Simulation summary

At the r2SCAN+rVV10 level, CsFeF6 (R-3m) (lattice fixed to that of FrFeF6) shows a largest atomic spin magnetic moment of 2.411 μ_B. According to BLYP+U+SOC, NiZrF6 (Fm-3m) has a largest atomic spin magnetic moment of 1.861 μ_B and a largest orbital moment magnitude on any atom of 0.172 μ_B. According to rMS-RPBEl, CuSiO3 (Pmma) (uniaxial strain ε = -1.5% along [010]) (remark: not the ground state) has a largest atomic spin magnetic moment of 0.693 μ_B. In the lab, Ni2SiO4 (Pnma) shows an ordered moment of 2.08 μB (for Ni, the larger of two sites' moments, at 2 K, by neutron diffraction, on a powder). According to r2SCAN+rVV10, gamma-Ni2SiO4 (+1.6% biaxial strain parallel to (110)) has a largest atomic spin magnetic moment of 1.685 μ_B, a strain-induced change in total energy of 5.729 meV per atom and an average in-plane stress (tensile positive) of 6.142 GPa. At the r2SCAN+rVV10 level, AgNi2AlO4 (I-42m) (lattice fixed to that of AgZn2AlO4) shows a largest atomic spin magnetic moment of 1.596 μ_B. At the optB86b-vdW+U level, VSn3O8 (Immm) shows a largest atomic spin magnetic moment of 1.038 μ_B. According to HSE06, CrTaF6 (Fm-3m) has a largest atomic spin magnetic moment of 4.291 μ_B. According to r2SCAN, GdGaO3 (R-3c) has a largest atomic spin magnetic moment of 6.923 μ_B. According to r2SCAN+rVV10, InNiF6 (R-3) (uniaxial strain ε = +1.5% along [0001]) has a largest atomic spin magnetic moment of 2.248 μ_B. According to PBEsol+SOC, Ba2V2Se2OF2 (I4/mmm) (remark: not the ground state) has a largest atomic spin magnetic moment of 2.111 μ_B and a largest orbital moment magnitude on any atom of 0.011 μ_B. According to HSE12, BaSrCrTaO6 (F-43m) (at 8 GPa) (remark: not the ground state) has a largest atomic spin magnetic moment of 2.557 μ_B. At the r2SCAN+rVV10 level, Sr2CrNbO6 (C2/m) (at 4 GPa) (remark: not the ground state) shows a largest atomic spin magnetic moment of 2.464 μ_B. According to r2SCAN, Cs2RuCl6 (Fm-3m) has a largest atomic spin magnetic moment of 1.419 μ_B. At the MS2 level, MnPd2O6 (P-31m) shows a largest atomic spin magnetic moment of 2.681 μ_B. At the PBEsol+U level, Fr2MoCuI6 (Fm-3m) (at 1 GPa) (remark: not the ground state) shows a largest atomic spin magnetic moment of 2.359 μ_B. According to PBEsol+U, NiZrO3 (R-3) has a largest atomic spin magnetic moment of 1.804 μ_B. According to WC, NbNi3 (Pm-3m) (remark: doubtful: the smearing may have much effect on the result) has a largest atomic spin magnetic moment of 0.000 μ_B. According to r2SCAN+D3(BJ), Rb2VCl3F (Immm) (uniaxial strain ε = +2.4% along [001]) (remark: not the ground state) has a largest atomic spin magnetic moment of 2.394 μ_B, a strain-induced change in total energy of 2.296 meV per atom and a uniaxial stress (tension positive) of 1.174 GPa. In experiments on CoS2 (phase not stated), the ordered moment is 0.92 μB (single crystal, for Co, 1.8 K, polarized neutron scattering). At the HSE06 level, marcasite CoS2 shows a largest atomic spin magnetic moment of 1.136 μ_B. According to revM11, MnZn3Te4 (P-42m) (-0.8% biaxial strain parallel to (110)) has a largest atomic spin magnetic moment of 4.530 μ_B. According to r2SCAN, BeMn2O3 (Imm2) (lattice fixed to that of BeZn2O3) has a largest atomic spin magnetic moment of 4.101 μ_B. At the LDA level, FrFeF6 (R-3) (lattice fixed to that of FrOsF6) shows a largest atomic spin magnetic moment of 2.243 μ_B. According to LDA+U, BaMo2O4 (Imma) has a largest atomic spin magnetic moment of 2.524 μ_B. According to LDA+U, Ba4CoCuO6 (C2/m) has a largest atomic spin magnetic moment of 1.928 μ_B.